First-principles data

vacancy-ordered double perovskite Cs₂PdI₆
functional: PBEsol
volume: 39 Å³/atom

CaTlO6I (P312), on the lattice of BaTlO6I
functional: r²SCAN+D3(BJ)-ATM
remark: without LO-TO splitting
highest zone-center phonon: 636 cm-1

Al₂B₃N₅ (Imm2, no. 44), (001) biaxial strain, ε = +2%
functional: r2SCAN
energy relative to the unstrained cell: 9.509 meV/atom
mean in-plane stress, positive in tension: 10.17 GPa

Sc₂S₃ (R3̄c, no. 167)
functional: r2SCAN
shear modulus (Hill average): 38.77 GPa
Young's modulus (Hill average): 101.4 GPa
elastic constant C11: 133.6 GPa
elastic constant C12: 66.22 GPa
elastic constant C13: 63.16 GPa

Na₂LiAlI₄ (I4/mmm, no. 139)
functional: HSE06
remark: without LO-TO splitting
highest zone-center phonon: 198 cm-1

Bi₂ScAlO₆ (R3, no. 146)
functional: MACE-MPA-0 (machine-learned potential)
bulk modulus: 94 GPa

anatase TiO₂, under uniaxial strain of -0.75% in the [100] direction
functional: r2SCAN
static dielectric constant: 44
experiment: unstrained TiO2 (anatase, I41/amd): static permittivity 31 (298 K, at 1 MHz)

NbVRu (I4mm, no. 107)
functional: HSE06
theoretical band gap: 0.0 eV

LiCu₂VS₄ (P4̄2m, no. 111)
functional: PBEsol
remark: doubtful
mean electronic relative permittivity: 5.726
long-wavelength refractive index (mean over directions): 2.393

K2Rb2SSe (P4mm)
functional: PET-OMat-S (machine-learned potential)
formation energy: -1.0 eV/atom

monoclinic ZrO₂, under uniaxial strain of -1.2% in the [010] direction
functional: PBEsol
theoretical smallest direct gap: 3.663 eV
experiment: unstrained ZrO2 (monoclinic, P21/c): smallest direct gap 5.3 eV (electron energy loss spectroscopy)

ordered Ta₀.₅Nb₀.₅Mo₄ (Cmmm, no. 65), (001) biaxial strain, ε = -1%
functional: MACE-MPA-0 (machine-learned potential)
volume: 16 Å³/atom

LuCoPO (P4/nmm, no. 129), (001) biaxial strain, ε_∥ = +1.5%, ε_⊥ = 0
functional: LDA
magnetic moment: 0.1 μB/atom

Cd₉Li (P4/mmm, no. 123), fixed Ag₉Li cell
functional: PBEsol
remark: without LO-TO splitting
highest zone-center phonon: 472 cm-1

Rb2Ra2S2O (Cm)
functional: r2SCAN
electron effective mass: 0.43 m_e

AgSnGaF₆ (P312, no. 149), at 15 GPa
functional: r2SCAN
change in volume: -17.53 %

LiScSn₂O₆ (R3, no. 146), under uniaxial strain of -1.2% in the [0001] direction
functional: PBEsol
remark: without LO-TO splitting
highest zone-center phonon: 676 cm-1

NaLa₂TaS₄O₂ (P1, no. 1)
functional: r2SCAN
static dielectric constant: 26

NaLi₂V₃O₆ (Cm, no. 8)
functional: PET-OMAD-S (machine-learned potential)
lowest optical phonon at the zone centre (negative if imaginary): 219.7 cm⁻¹

Si4GeSn3 (Pmm2), at 1 GPa
functional: HSE06
lowest optical phonon at the zone centre (negative if imaginary): 68.66 cm⁻¹

Li₂AgF₃ (Immm, no. 71)
functional: PBEsol
electron effective mass: 0.68 m_e

CaPd₂Sn (R3̄m, no. 166), under uniaxial strain of +3% in the [11̄00] direction
functional: PET-OMat-S (machine-learned potential)
lowest optical phonon at the zone centre (negative if imaginary): 69.49 cm⁻¹

BeHg2Zn2S5 (R3m)
functional: PBEsol
lowest optical phonon at the zone centre (negative if imaginary): 22.84 cm⁻¹

3R-MoS2 (R3m), -0.8% biaxial strain in the (0001) plane
functional: rev-vdW-DF2
volume: 18 Å³/atom
experiment: unstrained MoS2 (R3m): volume 17.61 Å³/atom (diffraction)

ordered Si₀.₅Ge₀.₅ (P4₃22, no. 95)
functional: PET-OMAD-S (machine-learned potential)
volume: 21 Å³/atom

Mg₂CuInSe₄ (I4̄2m, no. 121)
functional: PET-OMAD-S (machine-learned potential)
volume: 25 Å³/atom

marcasite-type RuN₂, under uniaxial strain of +4.5% in the [001] direction
functional: PBEsol
energy relative to the unstrained cell: 20.23 meV/atom
uniaxial stress, positive in tension: 15.91 GPa

SnTaNbO₆ (Cm, no. 8)
functional: HSE06
theoretical smallest direct gap: 3.876 eV

CoPd₃ (P4/mmm, no. 123), (001) biaxial strain, ε_∥ = +2%, ε_⊥ = 0
functional: SOGGA
remark: doubtful
energy relative to the unstrained cell: 14.09 meV/atom

MgScRuCu (F4̄3m, no. 216)
functional: r2SCAN
volume: 16 Å³/atom

La4Se3O4 (Amm2)
functional: r2SCAN
remark: doubtful: the k-mesh, or the interpolation on it, may be too coarse
static dielectric constant: 27

SrAsH (P2₁/m, no. 11), (010) biaxial strain, ε = +0.8%
functional: PET-OMAD-S (machine-learned potential)
energy relative to the unstrained cell: 0.561 meV/atom
mean in-plane stress, positive in tension: 0.504 GPa